compound  space group  system  theory  remark  result  observed
In$_2$Ga$_4$AlP$_7$  No. 44  -  PBE  -  calculated smallest direct gap 1.354 eV  -
TaWN2  Pmm2  +1% biaxial strain in the (010) plane  PBE  -  density of states within about 0.2 eV of the Fermi level 0.412 states/eV per atom; mean Fermi velocity 4.896 10⁵ m/s; energy relative to the unstrained cell 4.900 meV/atom; mean in-plane stress, positive in tension 7.366 GPa  -
SnSi$_2$  No. 12  -  PBE  -  calculated band gap 0.3 eV  -
zinc-blende ZnO  -  -  PBE  without LO-TO splitting  top optical phonon 359 cm⁻¹  ZnO (P63mc): highest zone-centre phonon 552 cm⁻¹ (the silent B1 mode, at 10 K, by inelastic neutron scattering, on a single crystal)
BiSb$_7$  No. 160  -  MACE-MPA-0 (machine-learned potential)  -  bulk modulus 35 GPa  -
β′-AgZn  -  -  revTPSS  doubtful; without LO-TO splitting  top optical phonon 181 cm⁻¹  -
MnFe$_2$  No. 12  -2.25% uniaxial strain along [100]  PBEsol  doubtful  lattice constant a 4.175 Å; lattice constant b 2.444 Å; lattice constant c 6.015 Å; density 9.017 g/cm³; mean distance to the nearest neighbour 2.416 Å; shortest distance from Mn to its first shell of neighbours 2.419 Å  -
PtPdSi  No. 119  -  rSCAN  -  density of states within about 0.2 eV of the Fermi level 0.406 states/eV per atom; mean Fermi velocity 7.242 10⁵ m/s  -
Ba$_2$Na$_2$CS  No. 187  -  PET-MAD-S 1.6 (machine-learned potential)  -  energy of formation -0.3 eV per atom  -
Ca$_3$VSe$_4$  No. 221  -  PBEsol  -  density 4.342 g/cm³; mean distance to the nearest neighbour 2.856 Å; lattice constant a 5.711 Å; mean distance from the Se site to its 6 nearest neighbours 2.856 Å  -
FeCoNi  No. 107  -  EAM (force field)  without LO-TO splitting  top optical phonon 273 cm⁻¹  -
BSb  F-43m  -  HSE06@PBE  -  calculated band gap 1.3 eV  -